DFT results

Formula  Symmetry  Case  experiment  Functional  Remark  Result
Pd<sub>2</sub>ScB  P6<sub>2</sub>22  (10-12) face  -  r2SCAN meta-GGA  -  work function 3.9 eV
K<sub>2</sub>S<sub>2</sub>O<sub>6</sub>  P321  -  -  r2SCAN meta-GGA  -  magnetic moment 0.0 μB per atom
HfSiO<sub>4</sub>  I4<sub>1</sub>/amd  -  volume = 10.73 Å³/atom (diffraction)  r2SCAN meta-GGA  -  volume 11 Å³ per atom
BaGdCuO<sub>5</sub>B  P4bm  (001) face  -  r2SCAN meta-GGA  may be polar  surface energy 0.9 J/m²
BiAgMg  F-43m  (210) face  -  r2SCAN+rVV10  -  surface energy 0.8 J/m²
In<sub>2</sub>CuLiS<sub>4</sub>  I-4  -  -  HSE06 hybrid DFT  -  calculated least direct gap 2.00 eV
In<sub>2</sub>GeS  I-42d  -  -  r2SCAN+rVV10  -  magnetic moment 0.0 μB per atom
Nd2Hf3O8Cl2  Pbcn  -  -  r2SCAN+rVV10  -  formation energy -3.6 eV per atom